{"formula": "Al₂NP", "sg": "P3m1", "case": "(11-20) face, 3.5 Å thick layer", "xc": "revPBE", "ionization potential [eV]": 5.63}
{"formula": "TlGaPAs", "sg": "P3m1", "case": "(11-20) face, 10.2 Å thick layer", "xc": "DFT-PBEsol", "ionization potential [eV]": 4.87}
{"formula": "In₃NP₂", "sg": "P3m1", "case": "(11-20) face, 5.9 Å thick layer", "xc": "HSE06+D3(BJ)", "ionization potential [eV]": 5.59}
{"formula": "antimony(III) selenide", "sg": "Pnma", "case": "sheet, 2L", "xc": "r²SCAN+rVV10", "ionization potential [eV]": 5.14, "experiment": "Sb2Se3 (orthorhombic, Pbnm setting, Pnma): ionisation energy 5.13 eV ((100) face, XPS valence band edge and secondary electron cut-off)"}
{"formula": "ordered Zr₀.₇₅Ti₀.₂₅S₂", "case": "sheet", "xc": "DFT-PBEsol", "ionization potential [eV]": 6.20}
{"formula": "In₂NAs", "sg": "P3m1", "case": "(11-20) face, 3.9 Å thick layer", "xc": "DFT-PBEsol", "ionization potential [eV]": 5.16}
{"formula": "GeBiSbTe4", "sg": "R3m", "case": "sheet, 2 layers", "xc": "LAK", "remark": "doubtful", "ionization potential [eV]": 4.18}
{"formula": "Be3CdS3Se", "sg": "R3m", "case": "(11-20) surface, 9.0 Å film", "xc": "HSE03", "ionization potential [eV]": 5.82}
{"formula": "LiPN2", "sg": "I-42d", "case": "(110) surface, 6.4 Å film", "xc": "DFT-PBE", "ionization potential [eV]": 5.95}
{"formula": "ilmenite-type zinc metatitanate", "sg": "R-3", "case": "(0001) face, 9.2 Å thick layer", "xc": "DFT-PBEsol", "ionization potential [eV]": 6.48}
{"formula": "tin tetrafluoride", "sg": "I4/mmm", "case": "sheet, 1L", "xc": "r²SCAN+rVV10", "ionization potential [eV]": 11.21}
{"formula": "GeBiSbSe₄", "sg": "R3m", "case": "sheet, 1L", "xc": "r²SCAN+rVV10", "remark": "doubtful", "ionization potential [eV]": 5.89}
{"formula": "magnesium tetrahydroaluminate", "sg": "P-3m1", "case": "sheet, 3L", "xc": "r²SCAN+D3(BJ)", "ionization potential [eV]": 8.13}
{"formula": "MgTaNbO₆", "sg": "P-42₁m", "case": "(100) face, 4.7 Å thick layer", "xc": "vdW-DF-cx", "ionization potential [eV]": 7.82}
{"formula": "cadmium(II) chloride", "sg": "R-3m", "case": "sheet, 1L", "xc": "rev-vdW-DF2", "ionization potential [eV]": 8.13}
{"formula": "wurtzite aluminum arsenide", "case": "(10-10) face, 3.5 Å thick layer", "xc": "PBE+D3(BJ)+SOC", "ionization potential [eV]": 5.66, "experiment": "AlAs (F-43m): ionisation energy 6 eV"}
{"formula": "PbZnO2", "sg": "P21/m", "case": "(010) surface, 9.2 Å film", "xc": "DFT-r2SCAN", "remark": "doubtful: the cells may differ in a second way, such as a distortion that only some of them made, so their differences needn't come from the stated change", "ionization potential [eV]": 5.45}
{"formula": "In5P3As2", "sg": "I-4m2", "case": "(100) surface, 6.3 Å film", "xc": "DFT-PBEsol", "ionization potential [eV]": 5.05}
{"formula": "ordered MoS₀.₅Se₁.₅", "sg": "Pmn2₁", "case": "sheet, 2L", "xc": "DFT (LDA)", "remark": "doubtful", "ionization potential [eV]": 5.65}
{"formula": "GaSe", "case": "sheet", "xc": "PBEsol+D3", "ionization potential [eV]": 5.62}
{"formula": "Ga₅AlN₆", "sg": "P31m", "case": "(10-10) face, 9.5 Å thick layer", "xc": "HSE06@PBE", "ionization potential [eV]": 6.74}
{"formula": "MnWO4", "sg": "P2/c", "case": "(001) surface, 7.5 Å film", "xc": "DFT-PBE", "ionization potential [eV]": 5.27}
{"formula": "zirconium(IV) sulfide", "case": "neutral S on the Zr site (SZr) in a sheet, supercell of 36 atoms at an in-plane biaxial strain of -0.75%", "xc": "DFT-r2SCAN", "remark": "doubtful", "ionization potential [eV]": 6.76}
{"formula": "tetragonal hafnium dioxide", "case": "(100) face, 5.4 Å thick layer", "xc": "DFT-PBEsol", "ionization potential [eV]": 4.84}